Calculated properties

tetragonal FeNiSb2Zr2 (space group I-42d, tetragonal)
functional: HSEsol
volume: 18.2 A^3/atom

MgSnVO3F3 (space group P21)
functional: r2SCAN
volume: 11.4 A^3/atom

trigonal Bi6CdTe4 (space group P3m1, trigonal)
functional: r²SCAN+rVV10
volume: 34.0 A^3/atom

tetragonal sodium yttrium fluoride (NaYF4) (space group I41/amd, tetragonal)
functional: r2SCAN
volume: 13.0 A^3/atom

tetragonal yttrium platinum borocarbide (YPt2B2C) (space group I4/mmm, tetragonal)
functional: r2SCAN
volume: 12.8 A^3/atom

monoclinic C2Mo3 (space group C2/m, monoclinic)
functional: LDA
volume: 11.2 A^3/atom

HP3-silicon disulfide
functional: HSE06+D3
volume: 20.8 A^3/atom
observed: volume 21.34 Å³/atom (diffraction)

hexagonal bismuth antimonide (BiSb) (space group P63mc, hexagonal)
functional: r²SCAN+rVV10
volume: 43.8 A^3/atom